compound	space group	method	remark	theoretical band gap [eV]	experimental value
hexagonal NiRaO3	P6_3/mmc	HSE06	-	3.2	-
cubic Zr6Y2N7	Fm-3m	PBEsol	-	0.0	-
cubic SnSe	P2_13	HSE06	-	1.6	SnSe (cubic pi-SnS type, 64 atoms per cell, P213): band gap = 1.28 eV (nanostructure, UV-vis-NIR absorption)
Mg4Se3S	R3m	HSE06	-	3.7	-
BP	P63mc	r²SCAN+rVV10	-	1.5	BP (zinc blende, F-43m): band gap = 2.0 eV
orthorhombic FeSeS	Pbca	HSE06	-	2.0	-
Hf2GeSiTe2	P-4m2	r2SCAN	-	0.0	-
InAlO3	P63/mmc	HSE06	-	4.1	-
rhombohedral ZrGe2N4	R-3m	HSE06+D3	-	2.6	-
monoclinic Ti4Hg3SrO12	C2/m	HSE06	-	3.0	-
monoclinic NbErSr2O6	P2_1/c	r²SCAN+rVV10	4f levels left out	3.8	-
monoclinic Ni5K3O10	Cm	r²SCAN+U	-	0.8	-
orthorhombic Cs7O2I3	Cmmm	HSE06	-	2.0	-
tetragonal Al4GeTe	P4/nmm	r²SCAN+rVV10	-	0.0	-
ZnGa2GeN4	I-42m	TASK	-	2.7	ZnGa2GeN4 (alloy, P63mc): band gap = 3.02 eV
monoclinic AlSiPN4	P2_1/m	r2SCAN	-	2.9	-
orthorhombic SnGeS2	Cmcm	HSE06	-	1.1	-
trigonal PdNi3As4	P-3m1	r2SCAN	-	0.0	-
orthorhombic HfLaSi4C2N5	Cmc2_1	HSE06	-	2.0	-
monoclinic In3BiPbTl2S8	C2/m	HSE06	-	0.4	-
monoclinic TiO4Se	C2/c	HSE06	-	3.8	-
hexagonal MgS	P6_3/mmc	DD-r²SCANH	-	5.0	-
MgPd2Sn	Fm-3m	r2SCAN	-	0.0	-
orthorhombic Ta2SrN4	Pnma	HSE06	-	1.9	-